Simulation summary

We ran mTASK on MnTiHfPb3O9 (space group P3m1) and found that its net moment is 0.2 μB/atom.
When Fe2Ni9As (space group P4/mmm) (at 7.5 GPa) is calculated with optPBE-vdW, the net moment is 0.8 μB/atom.
We ran r²SCAN on CuAl2-type FeGe2 (+1.5% shear, axes [110] and [001]) and found that its net moment is 0.6 μB/atom.
We ran HSE on L12 GaFe3 (space group Pm-3m) (ferromagnetic alignment) and found that its net moment is 1.9 μB/atom.
When GdAg2In (space group Fm-3m) (+4.5% shear strain between [110] and [001]) is calculated with vdW-DF-cx+U+SOC, the net moment is 1.8 μB/atom.
When Ni2PtFe2Mn (space group P2/m) is calculated with GAM, the net moment is 1.8 μB/atom.
We ran GGA-PBEsol on AlGaFe (space group Pmmm) and found that its net moment is 0.0 μB/atom.
We ran HSE on Co2BaSi (space group P63/mmc) and found that its net moment is 0.9 μB/atom.
When Ni4Co3RuGe4 (space group P3m1) is calculated with r²SCAN, the net moment is 0.3 μB/atom.
We ran WC on Ni3CoGe2 (space group P4mm) (fixed PtNi3Ge2 cell) and found that its net moment is 0.1 μB/atom.
When Ti5Co4Nb (space group P4/mmm) is calculated with MS-PBEl, the net moment is 0.3 μB/atom.
Measurements on unstrained MnSi (cubic B20, P213) find a saturation moment per atom of 0.2 μB (single crystal, SQUID magnetometry). We ran r²SCAN on B20 MnSi (uniaxial strain ε = +0.5% along [001]) and found that its net moment is 1.0 μB/atom.
We ran GGA-PBEsol on Ni6PdIr2Fe3 (space group Pmm2) (biaxial ε∥ = +1.2%, (001) plane) and found that its net moment is 1.1 μB/atom.
We ran GGA-PBEsol on SnCoF6 (space group I4/m) (ferromagnetic (001) sheets with alternating magnetization) and found that its net moment is 0.0 μB/atom.
When AlCo2Si (space group Fm-3m) (ferromagnetic (001) sheets with alternating magnetization) is calculated with HSE, the net moment is 0.0 μB/atom.
When Ni3Al3Co4 (space group P3m1) is calculated with HSE, the net moment is 0.9 μB/atom.
When ZnCo2Gd3 (space group P4/mmm) is calculated with r²SCAN, the net moment is 3.9 μB/atom.
When NbVCrN3 (space group I4mm) (fixed CrTiNbN3 cell) is calculated with LDA, the net moment is 0.2 μB/atom.
When Ag3Ni (space group P4/nmm) (fixed NiPt3 cell) is calculated with MS2, the net moment is 0.1 μB/atom.
When RhIrBaO6 (space group P-31m) is calculated with LDA, the net moment is 0.0 μB/atom.
We ran GGA-PBEsol on NiCa2O4 (space group I4/mmm) (ferromagnetic (001) sheets with alternating magnetization) and found that its net moment is 0.0 μB/atom.
When Hf3VFe4 (space group P4/mmm) is calculated with r²SCAN (remark: doubtful), the net moment is 0.3 μB/atom.
We ran vdW-DF-cx on TiMn2Pt (space group P4/mmm) (spins parallel) and found that its net moment is 1.0 μB/atom.
When VNbBr6 (space group Fm-3m) (pressure: 2 GPa) is calculated with r²SCAN, the net moment is 0.2 μB/atom.
When Co3Pu (space group R-3m) (biaxial ε∥ = +1%, (0001) plane) is calculated with LDA (remark: doubtful), the net moment is 0.4 μB/atom.
We ran AM05 on AgCr2Se4 (space group Fd-3m) (uudd state) and found that its net moment is 0.0 μB/atom.
When Ru4InCo (space group Pm) is calculated with GGA-PBEsol, the net moment is 0.1 μB/atom.
When MnCa2Br6 (space group R-3) is calculated with DD-RSH-CAM, the net moment is 0.6 μB/atom.
When BiOsCa2O6 (space group R-3) is calculated with mBJ, the net moment is 0.3 μB/atom.
We ran BEEF-vdW on Co4TiGe3 (space group I4/mmm) and found that its net moment is 0.4 μB/atom.
We ran optB86b-vdW on Au9CoAg2 (space group C2/m) and found that its net moment is 0.1 μB/atom.
We ran LDA on Cu2PtCo3 (space group Amm2) and found that its net moment is 0.9 μB/atom.